trigonal ordered AlSe0.75S0.25 [P3m1], cadmium substituting for aluminum (site 3 of 4), 1 out of 16 / PBE+D3 / maximum site-projected spin moment: 0.125 μB
tetragonal tetrapalladium sulfide [P-421c], (100) surface plane, t_film = 7.8 Å / vdW-DF-cx / electron work function: 5.0 eV
pyrite-type palladium diarsenide / optB88-vdW / DOS within ~0.4 eV of E_F: 0.262 states/eV per atom
ZrWN2 [P-6] / PET-MAD-S 1.6 (machine-learned potential) / B_0: 282 GPa
hexagonal Cs6AuCuO2 [P-6m2], neutral oxygen vacancy, 30 atoms per supercell / HSE06 / theoretical largest energy gap near the Fermi level: 1.702 eV / theoretical electronic gap between occupied and empty levels: 0.434 eV / total spin moment per cell: 2 μB / maximum site-projected spin moment: 0.049 μB
hexagonal dinickel germanide [P63/mmc] / PBEsol / atomic volume: 11 Å³/atom
tetragonal silicon carbide [I4/mmm], +2% biaxial strain in the (001) plane / PBEsol (remark: doubtful) / DOS within ~0.4 eV of E_F: 0.136 states/eV per atom
Cd3GeS4 [R3m], In substituting for Ge, 1 in 4 / PBEsol / substitutional energy: -0.5 eV
In2TeSe [Pmn21], sheet, 1 layer / r2SCAN+D3(BJ) / electron affinity: 4.1 eV
Fe2W2Ni [Cmmm] / PET-OMat-S (machine-learned potential) / formation enthalpy: 0.1 eV per atom
vacancy-ordered double perovskite cesium chloroplatinate / PBEsol / lattice constant a: 10.21 Å; vs lab value: a = 10.19 Å (powder)
tetragonal dicopper antimonide [P4/nmm], (001) surface plane, t_film = 6.2 Å / PBE / mean NN distance: 2.616 Å / slab thickness between the outermost nuclei: 3.986 Å / smallest interatomic separation: 2.508 Å
TaSiC2 [P63mc], P substituting for C (next to 4 Ta), 1 in 24 / PBE / lattice constant a: 3.221 Å / unit-cell parameter c: 22.22 Å / ⟨d_NN⟩ (dopant site, 4-fold coordination): 2.406 Å / ΔV_atom/V_atom: 0.667 %
tetragonal InPS4 [I-4], neutral indium vacancy, pure-element reservoirs, 30-atom supercell / PBEsol / E_f: 3.9 eV
rutile titanium dioxide [P42/mnm], (001) surface plane, t_film = 5.8 Å / MACE-MPA-0 (machine-learned potential) / surface energy γ: 0.9 J/m2; vs lab value: TiO2 (rutile, P42/mnm): mean surface energy 2.2 J/m² (calorimetry)
hexagonal RhCo [P-6m2], iron substituting for cobalt, 1 out of 18 / PBEsol / substitutional energy: -0.1 eV
HfZr3Sn4Se16, sheet / PBE (remark: doubtful: it includes the strain energy of another functional's geometry) / formation enthalpy: -0.8 eV per atom
monoclinic Ti2WSi2Ge4 [C2] / PBEsol / atomic volume: 15 Å³/atom
InGaSeTe, neutral Te vacancy in a sheet, 36-atom cell / PBEsol / vertical height h between the lowest and highest atoms: 5.508 Å / avg. 1NN radial relaxation around the defect (+ outward, − inward): -0.379 Å / maximum displacement of a host atom from its unrelaxed position: 0.468 Å
monoclinic Ga6P5As [C2] / PBE / B_0: 74 GPa
HfZrO4 [I41/a] / MACE-MPA-0+D3(BJ) (machine-learned potential) / atomic volume: 11 Å³/atom
TiNbGe4 [Amm2], neutral C interstitial, 30-atom cell, from the pure elements / r2SCAN+D3(BJ) (remark: doubtful: it includes the strain energy of another functional's geometry) / E_f: 2.4 eV
orthorhombic TaW2 [Fmmm] / PBEsol / formation enthalpy: -0.1 eV per atom
monoclinic CoNi4 [C2/m] / r²SCAN / magnetization M: 0.9 Bohr magnetons per atom
Si7C [P-43m] / PET-OMAD-S (machine-learned potential) / atomic volume: 17 Å³/atom
tetragonal TiTaNb2C4 [P4mm], (110) surface plane, t_film = 4.4 Å / r²SCAN / surface energy γ: 1.8 J/m2
marcasite-type cobalt ditelluride, (010) surface plane, t_film = 15.7 Å / PBEsol / DOS within ~0.2 eV of E_F: 0.569 states/eV per atom
alpha-AgGaO2 [R-3m], (10-10) surface, 3.5 Å film / PBEsol / electron work function: 5.9 eV
monoclinic ordered Ga0.75Al0.25N [Pm], germanium substituting for gallium (site 1 of 3), 1 out of 12 / LDA / theoretical largest energy gap near the Fermi level: 2.416 eV / theoretical electronic gap between occupied and empty levels: 0.000 eV; vs lab value: Ga0.75Al0.25N (alloy): optical gap 4.2 eV (film, nanostructure, 10 K, approximate absorption edge, waveguide layer in GaN quantum dot heterostructure, photoluminescence excitation)
LiCuS [P63/mmc], (11-20) surface, 7.8 Å film / B3LYP / electron affinity: 2.5 eV
zinc-blende CdTe [F-43m], (110) surface, 11.7 Å film / LAK / valence band maximum below the vacuum level: 5.5 eV; vs lab value: ionisation energy 5.78 eV ((110) face)
orthorhombic ordered TaW0.5Mo1.5 [Amm2] / EAM (force field) / B_0: 251 GPa